First-principles data

indium metal (space group I4/mmm) / PBE / mean atomic volume: 27.3 Å³/atom [measured: volume = 25.49 Å³/atom (diffraction)]
MgZn2O3 (space group P3m1), (10-10) plane strained biaxially by +1.5% / LDA / mean atomic volume: 11.7 Å³/atom
EuPt8NiAl2 (space group I41/amd) / PBE+U / mean atomic volume: 16.7 Å³/atom
NiAl5 (space group Immm), under 1.5 GPa / r2SCAN / mean atomic volume: 14.9 Å³/atom
W3MoS2Se6 (space group P3m1), (0001) plane strained biaxially by -1.6% / CHGNet 0.3.0+D3(BJ) (machine-learned potential) / mean atomic volume: 19.0 Å³/atom
InAlB2N4 (space group Pm) / PBE / mean atomic volume: 10.5 Å³/atom
KLaZr2O6 (space group Amm2) / AM05 / mean atomic volume: 14.1 Å³/atom
Ba2CoB2O6 (space group C2/m) / PBE+U / mean atomic volume: 13.0 Å³/atom
Zr3Ti4N7 (space group R3m), -1.5% [0001] uniaxial strain / PBE / mean atomic volume: 10.6 Å³/atom
Hf2SnSiO8 (space group Cmm2), (010) plane strained biaxially by +0.75% / PBE / mean atomic volume: 11.6 Å³/atom
MoWN2 (space group P3m1) / PBEsol / mean atomic volume: 10.0 Å³/atom
ordered Ge0.5Si0.5S2 (space group I-4), (001) plane strained biaxially by +1% / SevenNet-l3i5 (machine-learned potential) / mean atomic volume: 24.6 Å³/atom
A15 Ta3Sn / PBE / mean atomic volume: 18.8 Å³/atom [measured: volume = 18.36 Å³/atom (diffraction)]
ScInN2 (space group P3m1), -2% biaxial strain in the (0001) plane / r2SCAN / mean atomic volume: 14.7 Å³/atom
CaNiSi2O6 clinopyroxene / PBE+U / mean atomic volume: 11.3 Å³/atom [measured: volume = 10.88 Å³/atom (diffraction)]
Ga4Al3P7 (space group R3m), R3m ordering, 43% unlike pairs / PET-OMAD-S (machine-learned potential) / mean atomic volume: 20.3 Å³/atom